Computed values

Compound; Symmetry; Case; Theory; Remark; Result; experimental value
tetragonal Hf3 In2 Ta3; I4mm; -; AM05; doubtful: it includes the strain energy of another functional's geometry; formation energy -0.1 eV per atom; -
tetragonal As2 Cu2 Ge1 Hf2 Si1; P-4m2; -; mBEEF; -; density of states within about 0.2 eV of the Fermi level 0.147 states/eV per atom; -
K2Li2MoO4; C2/m; -; HSE06; doubtful: it includes the strain energy of another functional's geometry; formation energy -1.8 eV per atom; -
B2 cobalt monosilicide; -; -4.5% biaxial strain in the (001) plane; PBEsol; -; volume 10 Å³ per atom; -
orthorhombic N6 W1 Zr3; Cmc2_1; -; PBEsol; -; volume 12 Å³ per atom; -
TiPd3; Pmmn; -; r2SCAN; -; theoretical band gap 0.0 eV; -
trigonal Al3 As4 In3 Sb2; P3m1; -; MS1; -; mean electron effective mass 0.05 electron masses; -
cubic barium titanate; -; -; revTPSS; -; volume 13 Å³ per atom; volume 13.61 Å³/atom (diffraction)
hexagonal Ge1 Mn3; P6_3/mmc; -; LDA; -; "density of states within about 0.2 eV of the Fermi level 1.461 states/eV per atom; spin polarisation near the Fermi level 52.19 %; largest spin moment on one atom 1.204 μB; magnetocrystalline anisotropy (positive for an easy axis) -0.118 meV/atom; magnetocrystalline anisotropy per volume (positive for an easy axis) -1.710 MJ/m³; orbital moment of the most magnetic element 0.012 μB"; "ordered moment 2.2 μB (for Mn, give or take 0.1, at 10 K, by polarised neutron diffraction, on a single crystal); Ge1 Mn3 (D0_22, I4/mmm): magnetic anisotropy constant 0.91 MJ/m³ (298 K)"
rhombohedral Al3 Pt1 Ta2; R-3m; -; LDA; -; density of states within about 0.2 eV of the Fermi level 0.420 states/eV per atom; -
rhombohedral Ba1 Cd1 Se1 Te1; R3m; -; HSE06; -; "density 5.879 g/cm³; mean distance to the nearest neighbour 3.068 Å; lattice constant a 4.545 Å; lattice constant c 21.61 Å; mean distance from the Cd site to its 6 nearest neighbours 3.037 Å"; -
Cd2Ge2Sb3P; C2; on the lattice of Zn2Ge2Sb3P; PBEsol; doubtful: the gap is so narrow that the bands may be inverted; hole mass (harmonic mean over directions) 0.067 m_e; -
monoclinic O8 P2 Rb1 Ta1; C2/m; +1.5% uniaxial strain along [001]; SCAN; -; volume 16 Å³ per atom; -
tetragonal Al2 Co1 Cu1 Rh2 Ti2; P-4m2; -; LDA; -; "orbital moment of the most magnetic element 0.030 μB; Poisson's ratio (Hill average) 0.361; longitudinal speed of sound in a polycrystal 6.114 km/s; transverse speed of sound in a polycrystal 2.854 km/s; elastic Debye temperature 407.3 K"; -
monoclinic Al1 Lu4 N1 O8 Si1; P2_1/c; -; HSE06; -; mean electron effective mass 0.41 electron masses; -
trigonal Al3 As2 Sb1; P31m; -; r2SCAN; -; hole mass (harmonic mean over directions) 0.286 m_e; -
monoclinic Ge2 N8 Si3 Sn1; Cc; -; HSE06; doubtful; hole mass (harmonic mean over directions) 1.326 m_e; -
TiTa2NiSi4; Pm; -; HSE06; -; theoretical band gap 0.0 eV; -
tetragonal Al5 Co2 Hf1; I4/mmm; -; PBEsol; -; formation energy -0.5 eV per atom; -
orthorhombic barium dititanate; Pnma; -0.75% biaxial strain in the (100) plane; r2SCAN; -; volume 14 Å³ per atom; unstrained BaTi2O5 (C2): volume 12.70 Å³/atom (293 K, diffraction)
monoclinic antimony pentachloride; P2_1/c; at 4 GPa; r2SCAN+D4; doubtful; mean electron effective mass 2.14 electron masses; -
tetragonal Co1 Pd3 Ti8; P4/mmm; +1% biaxial strain in the (110) plane; PBEsol; -; volume 15 Å³ per atom; -
Pt2ZnSn4; R-3m; on the lattice of Pt2AuSn4; r2SCAN; -; "mean distance to the nearest neighbour 2.735 Å; mean distance from the Zn site to its 8 nearest neighbours 2.866 Å"; -
cubic Co11 Si5; Pm-3m; -; MACE-MPA-0 (machine-learned potential); -; "longitudinal speed of sound in a polycrystal 6.534 km/s; transverse speed of sound in a polycrystal 2.824 km/s; elastic Debye temperature 431.4 K"; -
CN; Pnnm; -; r2SCAN; -; volume 6 Å³ per atom; -
monoclinic La2 Ni1 O6 Pt1; C2/m; spins 120° spiral; HSE06; -; net magnetic moment 0.0 μB per atom; -
rhombohedral Mn1 Pt7; R-3m; -; PBEsol; -; "shear modulus (Hill average) 86.33 GPa; Young's modulus (Hill average) 233.7 GPa; elastic constant C11 392.7 GPa; elastic constant C12 211.4 GPa; elastic constant C13 196.2 GPa; elastic constant C33 399.4 GPa"; -
orthorhombic Au1 Ba1 Ga2; Cmcm; on the lattice of BaCuGa2; PBEsol; -; bulk modulus 76 GPa; -
tetragonal Mg1 O6 Sn5; P4mm; +1% biaxial strain in the (001) plane; r2SCAN; -; mean electron effective mass 0.37 electron masses; -
Sr3PtAl2InSi2; Amm2; -; rMS-RPBEl; -; density of states within about 0.2 eV of the Fermi level 0.417 states/eV per atom; -
rhombohedral F6 Ga1 Lu1; R-3; -; r2SCAN; doubtful: two programs disagree under PBEsol; "hole mass (harmonic mean over directions) 6.985 m_e; Poisson's ratio (Hill average) 0.002"; -
monoclinic Co3 Ge4 Ni1; C2/m; -; HSE12s; -; theoretical band gap 0.0 eV; -